Fe3Ir2Pt in P4/mmm, No. 123 was studied in r²SCAN, where its mean atomic volume equals 13.5 Å3/atom.
Pd6AgAu2 in C2/m, No. 12 was studied in r²SCAN, where its mean atomic volume equals 15.7 Å3/atom.
Within r2SCAN+rVV10, CsSr2Cl5 in Immm, No. 71 is found to have a mean atomic volume of 30.6 Å3/atom.
Ag (elemental silver) in Im-3m, No. 229 was studied in r²SCAN, where its mean atomic volume equals 17.4 Å3/atom. In the lab, Ag (Fm-3m) shows a volume of 17.05 Å³/atom (293 K, diffraction).
KYCdSe3 in Cmcm, No. 63 was studied in r2SCAN+rVV10, where its mean atomic volume equals 28.2 Å3/atom.
Within r²SCAN, SrZrIr2Al in I-4m2, No. 119 is found to have a mean atomic volume of 21.0 Å3/atom.
Within r²SCAN, Ti3IrGa2 in P4/mmm, No. 123 is found to have a mean atomic volume of 15.4 Å3/atom.
Within r²SCAN, Sc2V4In3C3 in C2/c, No. 15 is found to have a mean atomic volume of 14.7 Å3/atom.